First-principles data

r2SCAN+rVV10 predicts that TlCu3O2 in R-3m, No. 166 has a formation energy of -0.51 eV atom⁻¹. r2SCAN predicts that LiLa2VO6 in R-3, No. 148 has a formation energy of -3.19 eV atom⁻¹. r2SCAN gives CaLuPt2 in Fm-3m, No. 225 a formation energy of -1.13 eV atom⁻¹. r2SCAN predicts that Y2Zr3C4 in P-3m1, No. 164 has a formation energy of -0.78 eV atom⁻¹. r2SCAN gives SrCu2(BO3)2 in I4/mcm, No. 140 a formation energy of -2.10 eV atom⁻¹. r2SCAN gives Sr2CuO2Br in R-3m a formation energy of -2.28 eV atom⁻¹. In the lab, Bi2Se3 (R-3m) shows a formation enthalpy of -139.6 kJ/mol (powder, 298 K, EMF of concentration cells). r2SCAN gives orthorhombic Bi2Se3 a formation energy of -0.42 eV atom⁻¹. rev-vdW-DF2 gives PbSbO2Br in I4mm, No. 107 a formation energy of -1.26 eV atom⁻¹. Measurements on VPt2 (Immm) find a formation enthalpy of -111.6 kJ/mol (direct synthesis calorimetry at 1473 K). PBE predicts that MoPt2-type VPt2 in Immm has a formation energy of -0.56 eV atom⁻¹. r2SCAN gives Ra2FeNbO6 in R-3m, No. 166 a formation energy of -2.75 eV atom⁻¹. r2SCAN+rVV10 predicts that YNiBi in P4/nmm, No. 129 has a formation energy of -0.62 eV atom⁻¹. r2SCAN gives AcCoSb2 in P4/nmm, No. 129 a formation energy of -0.68 eV atom⁻¹.